Simulation summary

* AlCrO2(OH)2 (space group Pm): PBEsol+U+V d character of the VBM (PBEsol+U+V) 14 %, average Hubbard interaction ⟨U⟩ by the linear-response (LR) method 6.39 eV, metal–ligand Hubbard ⟨V⟩ (LR) 0.98 eV
* NaFe3O5 (space group C2/m): r²SCAN maximum atomic magnetic moment μ_max 3.88 μB, saturation magnetic polarisation Js 0.00 T, E(lowest non-FM order) − E(FM) -255 meV per magnetic atom
* K₅HCl₄ (space group I4/m): r2SCAN+rVV10 atomic volume 29.1 Å³ per atom
* Cs3GeTe3 (space group C2/m): PBE atomic volume 48.7 Å³ per atom [experiment: Cs3GeTe3 (C2/c): volume 43.44 Å³/atom (diffraction)]
* CePt₄Al₄ (space group P4/nmm): r²SCAN theoretical density 11.15 g/cm³, formation energy ΔEcp relative to the most competing phases 5 meV atom⁻¹, atomisation energy per atom 5.69 eV atom⁻¹, DOS(EF) 0.53 per eV per atom
* AgAl5S8 (space group C2/m): HSE06 calculated min. direct gap 0.62 eV
* YbBe₂N₂ (space group Fddd): PBE atomic volume 9.2 Å³ per atom
* sodium iodide (NaI) (space group Fm-3m): G0W0 from r2SCAN (with r2SCAN's spin-orbit coupling added) calculated min. direct gap (G0W0, incl. SOC) 5.90 eV, calculated G₀W₀+SOC gap difference Eg(direct) − Eg(fundamental) 0.00 eV
* Sr2Ca5Ir3N10 (space group P4mm): r²SCAN theoretical density 5.68 g/cm³, formation energy ΔEcp relative to the most competing phases 28 meV atom⁻¹, atomisation energy per atom 4.87 eV atom⁻¹, DOS(EF) 0.10 per eV per atom
* HfNiGe (space group P6₃mc): r²SCAN atomic volume 15.5 Å³ per atom
* Y₄NiAs (space group P2₁/m): r²SCAN ΔHf -0.65 eV atom⁻¹
* Fe2O3 (space group C2): the learned potential PET-OMATPES, at its own relaxed structure and not DFT's equilibrium volume predicted by a machine-learned interatomic potential 10.97 Å³ per atom, E_f (MLIP energies, MLIP-relaxed geometries) -1.484 eV atom⁻¹, formation energy with respect to competing phases, with relaxations and energies from the same ML interatomic potential 31 meV atom⁻¹ [experiment: Fe2O3 (R-3c): volume 10.09 Å³/atom (diffraction), formation enthalpy -825.5 kJ/mol (298 K)]
* Ta₂BBr₂ (space group P-3m1): r2SCAN+rVV10 ΔHf -0.89 eV atom⁻¹
* Li₂MnReO₆ (space group R3): r²SCAN theoretical density 5.84 g/cm³, atomisation energy per atom 5.09 eV atom⁻¹
* KMnGa₂As (space group P4/nmm): r²SCAN theoretical density 4.64 g/cm³, formation energy ΔEcp relative to the most competing phases 83 meV atom⁻¹, atomisation energy per atom 2.88 eV atom⁻¹, DOS(EF) 0.15 per eV per atom
* Na5Ba2MnSi2 (space group Amm2): r²SCAN theoretical density 2.44 g/cm³, formation energy ΔEcp relative to the most competing phases 19 meV atom⁻¹, atomisation energy per atom 2.42 eV atom⁻¹, DOS(EF) 0.38 per eV per atom